DFT-PBEsol gives As4 Hg1 Sc4 Se1 (space group R3m, #160) ([11-20] axis strained uniaxially by -1.5%) a lowest optical phonon at the zone centre (negative if imaginary) of 10.92 cm⁻¹.
hybrid DFT (HSE06) predicts that ordered Hg0.25Cd0.75S0.5Se0.5 (space group R3m, #160) has a calculated band gap of 0.96 eV.
hybrid DFT (HSE06) gives Co1 Mo1 (space group P4/mmm, #123) (remark: without LO-TO splitting) a top optical phonon of 251 cm-1.
DFT (r2SCAN) predicts that Ag8 Re1 (space group I4/mmm, #139) (at the lattice parameters of RePt8) has a lowest optical phonon at the zone centre (negative if imaginary) of 117.1 cm⁻¹.
BEEF-vdW predicts that ordered MgPb2S2.5Se0.5 (space group Pmm2, #25) has a mean electron mass of 0.27 m_e.
DFT-PBEsol gives Pd1 Se2 (space group Pa-3, #205) (P = 4 GPa) a lattice constant a of 6.072 Å, a density of 7.843 g/cm³, a mean distance to the nearest neighbour of 2.500 Å, a shortest distance from Pd to its first shell of neighbours of 2.531 Å, a longest distance from Pd to its first shell of neighbours of 2.531 Å and a change in volume of -3.933 %. Experiment gives Pd1 Se2 (distorted pyrite-type orthorhombic, Pbca) at ambient pressure a density of 6.77 g/cm³.
DFT (r2SCAN) predicts that Bi2 Se3 (space group R-3c, #167) (remark: without LO-TO splitting) has a top optical phonon of 173 cm-1. As measured, Bi2 Se3 (rhombohedral tetradymite, R-3m) has a highest zone-centre phonon of 178.2 cm⁻¹ (single crystal, 10 K, Raman scattering).
ωB97X gives Ba5 S6 Sn1 (space group C2/m, #12) a calculated band gap of 6.86 eV.
DFT (r2SCAN) predicts that Cl4 Ga1 S1 Ta1 (space group C2, #5) (remark: doubtful: it includes the strain energy of another functional's geometry) has an energy of formation of -1.21 eV/atom.
DFT (r2SCAN) gives Pd2AuIn (space group P4/mmm) a density of states within about 0.2 eV of the Fermi level of 0.173 states/eV per atom, a mean Fermi velocity of 6.327 10⁵ m/s, a shear modulus (Hill average) of 56.87 GPa, a Young's modulus (Hill average) of 151.9 GPa, an elastic constant C11 of 211.6 GPa and an elastic constant C12 of 118.4 GPa.
DFT-PBEsol predicts that Zr4InAl (space group P-6m2) has an energy of formation of -0.33 eV/atom.
hybrid DFT (HSE06) gives Al6 Ga2 Mn1 (space group P-62m, #189) (remark: doubtful) a density of states within about 0.2 eV of the Fermi level of 0.232 states/eV per atom.
DFT (r2SCAN) predicts that Ag2 Cu1 Mo2 (space group I4mm, #107) (P = 4 GPa) has a lowest optical phonon at the zone centre (negative if imaginary) of 82.58 cm⁻¹.
hybrid DFT (HSE06) predicts that As1 Nb1 Os1 (space group F-43m, #216) (at the lattice parameters of NbOsSb) has a calculated smallest direct gap of 1.441 eV.
DFT (r2SCAN) gives B2 Cd1 O4 (space group Cccm, #66) a lowest optical phonon at the zone centre (negative if imaginary) of 47.62 cm⁻¹, a mean electronic relative permittivity of 3.255 and a long-wavelength refractive index (mean over directions) of 1.804.
DFT (r2SCAN) gives ordered Ba0.5Sr0.5CaOS (space group P3m1, #156) (remark: without LO-TO splitting) a top optical phonon of 556 cm-1.
LDA+U gives Ca6 O8 Sn1 (space group Fm-3m, #225) a mean electron mass of 0.40 m_e.
SCAN+rVV10 gives Nb5Fe (space group Cmmm) (on the lattice of V5Fe) a density of states within about 0.2 eV of the Fermi level of 0.543 states/eV per atom.
PET-MAD-S 1.6 (machine-learned potential) predicts that ordered Cd0.25Zn0.75S0.25Se0.75 (space group P3m1, #156) has an energy of formation of -0.84 eV/atom.
DFT-PBEsol gives Ca2 N2 S1 (space group C2/c, #15) a density of states within about 0.4 eV of the Fermi level of 0.514 states/eV per atom.
hybrid DFT (HSE06) predicts that As1 Co2 Sb1 Se2 (space group P21, #4) (at the lattice parameters of Co2SbAsS2) has a lowest optical phonon at the zone centre (negative if imaginary) of 124.9 cm⁻¹.
v2-sregTM gives BaIrF6 (space group R-3m) (+1.5% biaxial strain in the (11-20) plane, other dimensions held) a density of states within about 0.2 eV of the Fermi level of 0.758 states/eV per atom, a spin polarisation near the Fermi level of -99.38 % and a largest spin moment on one atom of 0.713 μB.
DFT (LDA) predicts that W2Ti2Si3Ge (space group Pm) (remark: doubtful: it includes the strain energy of another functional's geometry) has an energy of formation of -0.30 eV/atom.
DFT (r2SCAN) predicts that Fe7 Ga1 (space group I4/mmm, #139) (ε_biax = +1.5% in the (110) plane) has a lowest optical phonon at the zone centre (negative if imaginary) of 147.4 cm⁻¹.
hybrid DFT (HSE06) gives zircon-type ScPO4 a calculated band gap of 6.62 eV. In experiments on it, the optical gap is 7.0 eV (single crystal, excitonic).
SG4 predicts that Au2 Ba1 Cu3 (space group P6/mmm, #191) has a volume of 18.5 Å³/atom.
hybrid DFT (HSE06) gives O5 S1 Sc2 Sr3 (space group P4/mmm, #123) a calculated smallest direct gap of 4.690 eV.
DFT (LDA) predicts that Ga1 Si2 Y2 (space group P4/mbm, #127) (remark: doubtful: the k-mesh, or the interpolation on it, may be too coarse) has a density of states within about 0.2 eV of the Fermi level of 0.345 states/eV per atom.
vdW-DF-cx gives Cd1 Hg2 S6 Zn3 (space group P3m1, #156) a hole mass (harmonic mean over directions) of 0.247 m_e.
PET-OMat-S (machine-learned potential) predicts that Li1 Te2 Y1 (space group P-3m1, #164) has a volume of 28.8 Å³/atom.
r2SCAN+D3(BJ) gives Ba1 O3 Sr2 (space group P-3m1, #164) a mean electron mass of 0.54 m_e.
DFT (r2SCAN) gives C3 Ta2 Ti1 (space group I4/mmm, #139) a volume of 10.9 Å³/atom.